Computed values

DFT-PBEsol run on Pb₂HfRuO₆ (space group Fm-3m) finished: V/N = 13 A^3/atom
DFT-r2SCAN run on SrCaNb₂O₆ (space group P4/mmm) finished: computed VBM–CBM gap = 0.0 eV
DFT-r2SCAN run on Ga3TeSeS, sheet finished: computed direct gap E_g,dir = 2.183 eV
GW (G0W0@PBE) run on WMo₃S₆Se₂ (space group Pm), uniaxial [010] strain of +0.5% finished: computed direct gap E_g,dir = 1.916 eV
DFT-PBEsol run on Cr₃WMo₂N₆ (space group Cm), uniaxial [010] strain of -3% finished: density of states within about 0.4 eV of the Fermi energy = 0.636 states/eV per atom, energy relative to the unstrained structure = 14.30 meV/atom, axial stress under uniaxial loading (tensile positive) = -17.17 GPa
DFT-PBE run on TiCoIrAl (space group P4mm) finished: net magnetic moment μ = 0.3 μ_B/atom
AM05 run on SbCoO₃ (space group P4mm), pressurized to 6 GPa finished: density of states within about 0.2 eV of the Fermi energy = 0.414 states/eV per atom
DFT-PBE run on 3C-carborundum finished: relative energy vs. the P3m1 polymorph = -458.2 meV/atom
PBE+D3 run on In2PAs (space group F-43m) (remark: doubtful: it includes the strain energy of another functional's geometry) finished: formation energy from the elements = -0.2 eV/atom
RPBE run on NiPdSn₈ (space group C222) (remark: doubtful: the k-mesh, or the interpolation on it, may be too coarse) finished: density of states within about 0.2 eV of the Fermi energy = 0.344 states/eV per atom
MACE-MPA-0 (machine-learned potential) run on NaPt2S3 (space group R-3m) finished: second-order elastic constant C44 = 4.52 GPa, Poisson's ratio ν_H in the Hill approximation = 0.358
DFT-PBE run on SiGeO₄ (space group Cmmm) finished: computed direct gap E_g,dir = 3.382 eV
MACE-MPA-0+D3(BJ) (machine-learned potential) run on InGaAl₄N₆ (space group P3m1), +1.6% (11-20) biaxial strain finished: energy relative to the unstrained structure = 6.143 meV/atom, mean in-plane stress (negative in compression) = 5.445 GPa
r²SCAN+D3(BJ) run on TaMo3S5Se3 (space group P3m1), +1% biaxial strain in the (0001) plane finished: computed VBM–CBM gap = 0.0 eV
DFT-PBEsol run on Mg4S3Te (space group P3m1) (remark: without LO-TO splitting) finished: maximum zone-center phonon frequency (no LO-TO splitting) = 384 cm⁻¹
DFT-PBEsol run on NbMnN (space group I-4m2), constrained to the VMnN lattice finished: net magnetic moment μ = 0.5 μ_B/atom
DFT-PBEsol run on VSiCSn (space group P3m1) (remark: doubtful: it includes the strain energy of another functional's geometry) finished: formation energy from the elements = 0.7 eV/atom
DFT-r2SCAN run on hcp Ir (space group P63/mmc) finished: bulk modulus B = 376 GPa [measured: Ir (fcc, Fm-3m): bulk modulus = 341 GPa (powder, 300 K, XRD in diamond-anvil cell)]
PBE+D3(BJ) run on TiPtS4 (space group P2/m) finished: V/N = 18 A^3/atom
DFT-r2SCAN run on Ag₂PdAl (space group P3m1), pressurized to 2.5 GPa finished: V/N = 16 A^3/atom
DFT-PBE run on Bi₂Br₃I₃, freestanding sheet, +4.8% in-plane uniaxial strain perpendicular to the shortest lattice vector, other dimensions fixed finished: energy relative to the unstrained structure = 4.553 meV/atom, 2D uniaxial stress σ (positive in tension) = 0.490 N/m
DFT (LDA) run on TiTaW₂Mo₄ (space group P4/mmm) finished: minimum optical phonon frequency ω_min at the Γ point (imaginary modes negative) = 119.4 cm⁻¹
DFT-r2SCAN run on 2H-tungsten(IV) selenide (space group P6₃/mmc), -0.75% (0001) biaxial strain finished: hole conductivity effective mass (directional harmonic mean) = 0.877 m_0 [measured: WSe2 (monolayer, P63/mmc): hole mass = 0.45 m_e (monolayer, temperature dependence of Shubnikov-de Haas oscillation amplitude)]
revPBE+D3 run on rock-salt CsCl (space group Fm-3m), -1% uniaxial strain along [110] finished: V/N = 46 A^3/atom [measured: unstrained CsCl (Fm-3m): volume = 43.24 Å³/atom (diffraction)]